HfTi2Fe [P4/mmm, no. 123] by LDA -> average DOS within approximately ±0.2 eV of the Fermi level 1.070 states/eV per atom, average band velocity magnitude at E_F 2.999 10⁵ m/s
Eu6ZnIn [P-6m2, no. 187] by PET-OMat-S (machine-learned potential) -> G_Hill 6.53 GPa, Young's modulus (Voigt–Reuss–Hill average) 17.47 GPa, elastic stiffness c11 23.67 GPa, elastic stiffness c12 14.09 GPa, elastic stiffness c13 12.75 GPa, elastic stiffness c33 35.88 GPa
Li5InN2Te [P4/mmm, no. 123] by PET-OMat-S (machine-learned potential) -> E_f -0.4 eV per atom
magnesia (MgO) [P4_2/mnm, no. 136] by r²SCAN -> mean atomic volume 12 Å³/atom; vs experiment: MgO (Fm-3m): volume 9.34 Å³/atom (296 K, diffraction)
RuNbN2 [P2/m, no. 10] by LDA -> density ρ 9.409 g/cc, mean NN distance 2.098 Å, a 4.803 Å, lattice parameter b 3.159 Å, c lattice constant 7.777 Å, conventional unit-cell parameter β 95.11 degrees
Cd2AlIn3O8 [R-3m, no. 166], ε_biax = +3.6% in the (0001) plane, all other strains zero by GGA-PBE -> conduction-band effective mass 0.15 m_0
WMoS4 [Pm, no. 6], (001)-plane biaxial strain: +2.25% by GW (G0W0 from PBEsol) -> computed minimum direct energy gap 1.951 eV; vs experiment: unstrained WMoS4 (alloy, P63/mmc): smallest direct gap 1.92 eV (80 K, reflectance)
Ru2NiSi6 [I4/mmm, no. 139] by GGA-PBEsol -> mean atomic volume 14 Å³/atom
WNbSe2Te2 [P3m1, no. 156] by rev-vdW-DF2 (remark: doubtful: the average over energy may be far from the value at the Fermi level itself, and can even change the other way) -> average DOS within approximately ±0.2 eV of the Fermi level 0.561 states/eV per atom
In2Al2P3As [Pm, no. 6] by MACE-MPA-0 (machine-learned potential) -> B_0 78 GPa
zirconium(IV) sulfide (ZrS2), atomically thin sheet by LDA -> computed minimum direct energy gap 1.563 eV
Pb2SnSe3 [P-3m1, no. 164], pressurized to 1 GPa by MACE-MPA-0 (machine-learned potential) (remark: without LO-TO splitting) -> ω_max(Γ) 164 cm⁻¹
InGaSSe [P3m1, no. 156] by MACE-MPA-0+D3(BJ) (machine-learned potential) -> mean atomic volume 26 Å³/atom
rock-salt cadmium sulphide [Fm-3m, no. 225], ε_biax = +4.5% in the (001) plane, all other strains zero by GGA-PBEsol -> lowest optical-branch frequency at the BZ center (negative for an imaginary mode) 37.95 cm⁻¹
wurtzite aluminum nitride [P6_3mc, no. 186], (10-10)-plane biaxial strain: -0.8% by PET-MAD-S 1.6 (machine-learned potential) -> mean atomic volume 10 Å³/atom; vs experiment: unstrained AlN (P63mc): volume 10.43 Å³/atom (diffraction)
SrTi2GeO6 [P4/mmm, no. 123], pressurized to 2 GPa by HSEsol -> computed minimum direct energy gap 3.631 eV
CdZn3O4 [P3m1, no. 156] by GGA-PBE (remark: doubtful: it includes the strain energy of another functional's geometry) -> E_f -1.4 eV per atom
CdHg2Te3 [C2, no. 5], +1.5% axial strain in the [100] direction by PBE+D3(BJ) (remark: doubtful) -> reciprocal of the direction-averaged inverse hole effective mass 0.562 m_0
Al2PAs [R3m, no. 160], +1.5% axial strain in the [11-20] direction by GGA-PBE -> strain energy 1.700 meV per atom, stress along the uniaxial loading direction (positive for tension) 1.659 GPa
germanium carbide (GeC) [P3m1, no. 156], (0001)-plane biaxial strain: -3% by MACE-MPA-0 (machine-learned potential) -> lowest optical-branch frequency at the BZ center (negative for an imaginary mode) 87.98 cm⁻¹
AlB3N4 [Imm2, no. 44], pressurized to 1.5 GPa by GFN1-xTB (tight binding) (remark: doubtful) -> reciprocal of the direction-averaged inverse hole effective mass 1.343 m_0
LaNiSi [I4_1md, no. 109], (001)-plane biaxial strain: -4.5% by GGA-PBEsol -> computed energy band gap 0.0 eV; vs experiment: unstrained LaNiSi (I41md): band gap 0 eV (a metal, no gap)
NiCrPO5 [C2/c, no. 15] by r²SCAN -> total magnetic moment per atom 0.0 μB/atom
iron monosilicide (FeSi) [Pm-3m, no. 221] by LAK -> E_f 0.0 eV per atom; vs experiment: FeSi (P213): formation enthalpy -80.39 kJ/mol (298 K, calorimetry by Körber and Oelsen)